WMo3S6Te2 (P3m1), biaxial ε∥ = -1.2%, (0001) plane | M05 | calculated Eg^dir 2.656 eV
BeCd3Te4 (I-42m) | HSE06 | calculated Eg^dir 1.998 eV
Tl2PdCl3Br (Amm2) | HSE06 | calculated Eg^dir 2.652 eV
Cu2MgSiS4 (Pc) | r²SCAN+rVV10 | calculated Eg^dir 2.260 eV [experimental value: Cu2MgSiS4 (orthorhombic, Pmn21): band gap = 3.2 eV]
ZnAl2Se4 (P-42m), uniaxially strained by +1.5% along [110] | r2SCAN | calculated Eg^dir 2.567 eV [experimental value: ZnAl2Se4 (I-4): band gap = 3.52 eV (at 13 K, by optical spectroscopy, on a single crystal)]
Ga3P2As (P3m1), (0001) plane strained biaxially by -2.25%, remaining dimensions unchanged | WC | calculated Eg^dir 1.308 eV
ordered In0.5Al0.5P (P-4m2), biaxial ε∥ = +2%, (001) plane | ωB97X | calculated Eg^dir 6.790 eV [experimental value: In0.5Al0.5P (alloy, F-43m): smallest direct gap = 2.61 eV (film, 6e+17 carriers per cm³, p-type cladding layer in laser structure, photoreflectance)]
Li2ZnGeTe4 (I-42m) | rev-vdW-DF2 | calculated Eg^dir 0.412 eV
Ag2Zn2TeO6 (C2/m), at 8 GPa | TPSSh | calculated Eg^dir 1.718 eV
Sr2AuSb (Fm-3m) | r²SCAN0 | calculated Eg^dir 1.781 eV
SrCaNCl (P-6m2) | evGW@r²SCAN | calculated Eg^dir 4.049 eV
Sn2Ge2SSe3 (R3m) | HSE06 | calculated Eg^dir 0.492 eV | harmonic mean of the directional hole effective masses 0.274 m₀
BaSb (P-62m) | M05-2X | calculated Eg^dir 3.466 eV
Li5PS (P4/mmm), +0.8% uniaxial strain along [001] | DSH | calculated Eg^dir 3.418 eV
ordered ZnS0.25Se0.75 (Cm), (001) plane strained biaxially by -1.5%, remaining dimensions unchanged | r2SCAN | calculated Eg^dir 2.075 eV
α-cristobalite SiO2 (P41212), biaxial ε∥ = +2%, (110) plane | HSE06 | calculated Eg^dir 7.308 eV | strain energy 1.736 meV per atom | mean biaxial stress (tension positive) 0.902 GPa [experimental value: unstrained SiO2 (P42/mnm): optical gap = 8.75 eV (single crystal, 290 K, optical absorption threshold)]
InAl5N6 (P31m) | PBEsol | calculated Eg^dir 3.014 eV
Rb3SO4F (P-43m) | HSE06 | calculated Eg^dir 6.358 eV
Cd4Hg2Se2TeS3 (C2) | CAM-B3LYP | calculated Eg^dir 3.470 eV
HfPt2SSe5 (P3m1) | HSE06+D3(BJ) | calculated Eg^dir 1.399 eV
AgInTe2 (P-4m2) | GW (G₀W₀@r²SCAN) | calculated Eg^dir 0.492 eV [experimental value: AgInTe2 (I-42d): smallest direct gap = 1.12 eV (300 K, absorption)]
La2Zn2AsSbO2 (P4mm), +2.4% biaxial strain in the (001) plane, other dimensions held | r²SCANh | calculated Eg^dir 0.955 eV
chalcopyrite AgAlS2, biaxial ε∥ = -1.2%, (001) plane | HSE06 | calculated Eg^dir 3.193 eV | strain energy 1.275 meV per atom | mean biaxial stress (tension positive) -0.799 GPa [experimental value: unstrained AgAlS2 (chalcopyrite, I-42d): band gap = 3.13 eV]
CdCN2 (R-3m), (11-20) plane strained biaxially by +3%, remaining dimensions unchanged | PBEsol | calculated Eg^dir 2.159 eV
AgRhS2 (R3m) | r2SCAN | calculated Eg^dir 0.954 eV
ordered Ga0.2Al0.8P (I-4), biaxial ε∥ = +0.5%, (110) plane | DD-PBE0 | calculated Eg^dir 2.739 eV
H (P63/mmc) | HSE06+D3 | calculated Eg^dir 10.02 eV [experimental value: H2 (solid, P63/mmc): band gap = 15.0 eV (solid molecular hydrogen)]
4H-SnS2, strained +1.8% in shear between [0001] and [1-100] | GW (G₀W₀@r²SCAN) | calculated Eg^dir 2.779 eV [experimental value: unstrained SnS2 (CdI2 type (C6), P-3m1): smallest direct gap = 2.88 eV (direct transition, optical absorption)]
SrZn2O3 (Immm), -4.5% biaxial strain in the (001) plane, other dimensions held | HSE06 | calculated Eg^dir 4.011 eV
K2HgGeSe4 (I-42m) | r²SCAN+SOC | calculated Eg^dir 1.915 eV
ZnMoN2 (P63/mmc) | HSE12s | calculated Eg^dir 2.395 eV
KInO2 (P63/mmc), (11-20) plane strained biaxially by +2%, remaining dimensions unchanged | HSE06 | calculated Eg^dir 3.536 eV | strain energy 7.811 meV per atom | mean biaxial stress (tension positive) 4.111 GPa